- tetragonal Ba2PdH4 (space group I4/mmm, No. 139): r2SCAN0+SOC V/N 17.9 Å3/atom
- monoclinic Cs5H3F2 (space group C2/m, No. 12), under biaxial strain of +2.4% in the (001) plane, other dimensions fixed: DFT (LDA) strain-induced change in total energy 4.735 meV atom⁻¹, mean biaxial stress (tension positive) 1.141 GPa
- NaOsO3 (space group R-3c): PBEsol+SOC magnetization M 0.00 μB/atom
- Ba3ZrSnPbO9 (space group P3m1): DFT (LDA) (remark: doubtful) directionally averaged hole effective mass (harmonic mean) 1.121 m₀
- tetragonal La3Y3Au4Zn2 (space group I4/mmm, No. 139): DFT-HSE06 computed bandgap energy 0.00 eV
- rhombohedral BaGeF6 (space group R-3m, No. 166): DFT-HSE06 ρ 4.777 g cm⁻³, average nearest-neighbor distance 1.930 Å, unit-cell edge length a 7.380 Å, unit cell dimension c 7.162 Å, average nearest-neighbor distance at the 6-coordinate Ge site 1.803 Å; vs measured: density 4.56 g/cm³, a = 7.3, c = 7.11 Å (BaSiF6 type)
- tetragonal Zn4SSe3 (space group P-4m2, No. 115): DFT-PBEsol incompressibility 69 GPa
- rhombohedral Zr2CrFe3 (space group R-3m, No. 166): PET-OMat-S (machine-learned potential) (remark: not the ground state) V/N 14.2 Å3/atom
- cubic Mg3Cd5C4 (space group P-43m, No. 215): DFT-HSE06 computed bandgap energy 0.00 eV
- hexagonal ZnO (space group P63mc, No. 186): DFT-HSE06 computed bandgap energy 2.40 eV; vs measured: ZnO (wurtzite, P63mc): band gap 3.35 eV (300 K, direct)
- cubic LiTiIrSn (space group F-43m, No. 216): r2SCAN+D3(BJ)-ATM ε(0) 30.1
- monoclinic LaCuSnS3 (space group P21/m, No. 11): DFT-HSE06 (remark: doubtful: this method may have relaxed the cell to another structure than the given one) computed bandgap energy 2.28 eV
- rhombohedral BeMn3Se4 (space group R3m, No. 160): SOGGA (remark: not the ground state; doubtful: it includes the strain energy of another functional's geometry) formation energy per atom -0.21 eV/atom
- CaMgS2 (space group P4/mmm): DFT (LDA) (remark: doubtful: it includes the strain energy of another functional's geometry) formation energy per atom -1.90 eV/atom
- 2H beta-GaSe: r2SCAN+D3(BJ) softest optical mode frequency at q = 0 (negative if unstable) 17.92 1/cm
- LaFeF6 (space group Fm-3m), -1.6% biaxial strain in the (110) plane: DFT-HSE06 magnetization M 0.62 μB/atom
- triclinic SnGe3O4 (space group P1, No. 1), under biaxial strain of +2.25% in the (001) plane, other dimensions fixed: DD-r2SCANH computed bandgap energy 2.94 eV
- alpha-Bi2Te3, -1.5% [11-20] uniaxial strain: GFN1-xTB (tight binding) strain-induced change in total energy 0.598 meV atom⁻¹, uniaxial stress (tension positive) -0.377 GPa
- monoclinic Zn3AsCl2I (space group Pm, No. 6): TASK CBM effective mass 0.30 m₀
- trigonal TiCr2SiC4 (space group P3m1, No. 156): DFT-r2SCAN softest optical mode frequency at q = 0 (negative if unstable) 132.5 1/cm
- delafossite AgAlO2 (space group R-3m, No. 166), biaxially strained by +0.75% in the (10-10) plane: DFT-r2SCAN unit-cell edge length a 2.877 Å, unit cell dimension c 18.52 Å, ρ 6.227 g cm⁻³, average nearest-neighbor distance 1.967 Å, shortest Ag nearest-neighbour distance 2.127 Å, longest Ag bond length in the first coordination shell 2.127 Å; vs measured: unstrained AgAlO2 (3-layer polytype, R-3m): a = 2.89, c = 18.27 Å (powder)
- hexagonal Hf4SnC2As (space group P-6m2, No. 187): r2SCAN-L V/N 16.6 Å3/atom
- alpha-Mg3Sb2, +1% [0001] uniaxial strain: DFT-r2SCAN (remark: doubtful) c-axis component of the lattice thermal conductivity tensor at room temperature 1.476 W m⁻¹ K⁻¹; vs measured: Mg3Sb2 (P-3m1): thermal conductivity 1.4 W/(m K) (300 K, lattice part, p-type, approximate)
- Fe4Al3 (space group I4/mmm): DFT-PBEsol softest optical mode frequency at q = 0 (negative if unstable) 132.0 1/cm
- orthorhombic SnSi3 (space group Pmma, No. 51): WC density of states within about 0.2 eV of the Fermi energy 0.129 states/eV per atom
- Li2MnSnSe4 (space group I-4): SevenNet-l3i5 (machine-learned potential) incompressibility 31 GPa
- cubic TiNbMo4 (space group F-43m, No. 216): LDA (VWN) density of states within about 0.2 eV of the Fermi energy 0.871 states/eV per atom
- orthorhombic Ga2O3 (space group Pnma, No. 62): SevenNet-0+D3(BJ) (machine-learned potential) (remark: doubtful: the cells may differ in a second way, such as a distortion that only some of them made, so their differences needn't come from the stated change) V/N 11.5 Å3/atom; vs measured: Ga2O3 (C2/m): volume 10.44 Å³/atom (273 K, diffraction)
- cubic MnRuNiAl (space group F-43m, No. 216), ε = +2.25% along [001], all other strain components zero: SevenNet-0 (machine-learned potential) (remark: without LO-TO splitting) highest-frequency Γ mode without LO–TO splitting 271 1/cm
- monoclinic SnBrI3 (space group P21, No. 4), at a pressure of 4 GPa: HSE06+D3(BJ) (remark: doubtful) V/N 33.1 Å3/atom
- monoclinic SnWMoSe6 (space group Cm, No. 8): DFT-r2SCAN (remark: doubtful: the gap is so narrow that the bands may be crossed or inverted) computed bandgap energy 0.11 eV
- trigonal Mg2CdZn3Te6 (space group P3m1, No. 156), biaxially strained by +1.6% in the (0001) plane: ωB97X computed bandgap energy 6.03 eV